First-principles data

formula & symmetry & experimental value & functional & remark & top optical phonon [cm⁻¹] \\
\hline
trigonal lithium hexafluorozirconate & - & - & r²SCAN+D3 & without LO-TO splitting & 584 \\
ilmenite nickel titanate & - & highest zone-centre phonon = 705 cm⁻¹ (powder, Raman spectroscopy) & vdW-DF-cx & without LO-TO splitting & 657 \\
C12A7 & I-4, tetragonal & - & rev-vdW-DF2 & without LO-TO splitting & 909 \\
ruthenium dioxide & P42/mnm, tetragonal & highest zone-centre phonon = 716 cm⁻¹ (rutile, single crystal, B2g, highest of Raman-active modes only, Raman scattering) & r²SCAN & without LO-TO splitting & 709 \\